DFT results

At the LDA level, rock-salt LiCl [Fm-3m] (at 4.5 GPa) shows a calculated direct band gap of 6.919 eV. In the lab, LiCl (Fm-3m) at ambient pressure shows a band gap of 9.4 eV.